GdCu2P2 in P4/nmm
functional: PBE+U
maximum spin magnetic moment on a single atom: 6.900 μ_B

GaInO3 in R32, +1.5% uniaxial strain along [0001]
functional: MACE-MPA-0+D3(BJ) (machine-learned potential)
energy relative to the unstrained structure: 1.587 meV atom⁻¹
longitudinal stress in uniaxial tension (+) or compression (−): 3.017 GPa

hexagonal MoReTe₄ (molybdenum rhenium telluride) in No. 187
functional: DFT (LDA)
remark: doubtful
density of states within about 0.2 eV of the Fermi energy: 0.621 states/eV per atom
maximum spin magnetic moment on a single atom: 0.000 μ_B

4H-CSi, applied [112̄0]–[11̄00] shear of +2.4%
functional: DFT-PBEsol
ε(0): 11
measured: unstrained CSi (4H, P63mc): static permittivity = 10

tetragonal Sr₂Mn₂O₅ (strontium manganese oxide) in No. 123, initial space group Cmmm
functional: DFT (LDA)
remark: not the ground state
density of states within about 0.2 eV of the Fermi energy: 0.141 states/eV per atom
spin polarization near E_F: 27.79 %
maximum spin magnetic moment on a single atom: 3.127 μ_B
measured: Sr2Mn2O5 (Pbam): ordered moment = 3.44 μB (for Mn, at 20 K, by neutron diffraction, on a powder)

monoclinic ordered In₀.₂₅Al₀.₇₅P in No. 6, at 0.5 GPa
functional: DFT-PBEsol
V/N: 21 Å^3/atom

tetragonal Ga₂GeS₄ in No. 119
functional: DFT-PBEsol
density of states within about 0.2 eV of the Fermi energy: 0.225 states/eV per atom

orthorhombic GeHf₂O₈Zr in No. 25
functional: DFT-PBE
formation enthalpy: -2.8 eV per atom

defect chalcopyrite Ga₂Se₄Zn in No. 82
functional: DFT-PBEsol
calculated energy gap: 1.4 eV
measured: band gap = 2.2 eV (defect chalcopyrite, 298 K, approximate)

orthorhombic ordered Hf₀.₅Zr₀.₅Se₂ in No. 59
functional: DFT-PBE
direction-averaged hole mass m_h (harmonic mean): 0.266 m_0

orthorhombic ScNbO₄ (scandium niobium oxide) in No. 65
functional: SevenNet-0 (machine-learned potential)
V/N: 12 Å^3/atom

ordered Sn₀.₅Ge₀.₅Se₀.₅Te₀.₅, freestanding sheet
functional: HSE06@PBE
calculated energy gap: 1.0 eV

monoclinic Li₄TiFe₃O₈ (lithium titanium iron oxide) in No. 12
functional: PBE+U
V/N: 9 Å^3/atom

monoclinic In₅AlSb₆ (indium aluminum antimonide) in No. 8
functional: rSCAN
calculated energy gap: 0.4 eV

orthorhombic AlB₃N₃P in No. 25
functional: PBE+D3(BJ)
a-axis lattice constant: 2.793 Å
b: 6.337 Å
unit cell dimension c: 5.026 Å
density: 2.471 g/cm^3
mean NN distance: 1.545 Å

BeMnPCl in Cm
functional: DFT (LDA)
remark: doubtful: it includes the strain energy of another functional's geometry
formation enthalpy: -0.3 eV per atom

antifluorite GeMg₂ in No. 225
functional: DFT-HSE06
calculated energy gap: 0.5 eV
measured: band gap = 0.57 eV (0 K, indirect)

Sc8AlGaN10 in R-3m
functional: DFT-PBE
a-axis lattice constant: 3.163 Å
unit cell dimension c: 76.62 Å
density: 4.474 g/cm^3
mean NN distance: 2.220 Å

orthorhombic intermetallic GaTa in No. 65
functional: DFT-PBE
remark: without LO-TO splitting
highest Γ-point phonon frequency: 227 1/cm

orthorhombic YSc₂InN₄ (yttrium scandium indium nitride) in No. 66
functional: DFT-PBEsol
V/N: 12 Å^3/atom

tetragonal ordered Mg₀.₂₅Zn₀.₇₅O in No. 115, uniaxial strain ∥ [110]: +4.5%
functional: MACE-MPA-0 (machine-learned potential)
energy relative to the unstrained structure: 5.273 meV atom⁻¹
longitudinal stress in uniaxial tension (+) or compression (−): 3.201 GPa

monoclinic LiAgFe₂O₄ (lithium silver iron oxide) in No. 10
functional: DFT-PBE
average Fe-site bond length (6 nearest neighbors): 2.061 Å

tetragonal ordered BaZr₀.₅Ti₀.₅O₃ in No. 99, at 6 GPa
functional: PET-OMAD-S+D3(BJ) (machine-learned potential)
H − H(Pmm2): -11.06 meV atom⁻¹

TiO₂ (titanium oxide), freestanding sheet
functional: SevenNet-0 (machine-learned potential)
lowest zone-center optical phonon frequency (negative if imaginary): 72.92 1/cm

trigonal As₂Ga₃P in No. 156
functional: PBE0@PBE
calculated energy gap: 2.3 eV

rhombohedral intermetallic Mn₅Ni₃Al₅ in No. 160
functional: DFT-PBE
magnetic moment: 0.5 μB per atom

cubic intermetallic ThPdSn in No. 216, lattice parameters set to ThNiSn values
functional: SevenNet-l3i5 (machine-learned potential)
lowest zone-center optical phonon frequency (negative if imaginary): 110.4 1/cm

Ca2NI in R-3m
functional: DFT (LDA)
calculated direct gap E_g,dir: 2.325 eV

monoclinic BrCaCl in No. 10, (001) plane strained biaxially by +1.2%
functional: PBE+D3(BJ)
CBM effective mass: 0.80 m_0

Hf2ZrV2S10 in R3m
functional: DFT-PBE
remark: doubtful: it includes the strain energy of another functional's geometry
formation enthalpy: -1.0 eV per atom

HfTi2SiO8 in Pm
functional: vdW-DF2
calculated direct gap E_g,dir: 1.607 eV

K2NiF4-type Ba₂O₄Sn, (001) plane strained biaxially by +3%
functional: PET-OMat-S (machine-learned potential)
energy relative to the unstrained structure: 15.16 meV atom⁻¹
mean biaxial stress (tension positive): 4.449 GPa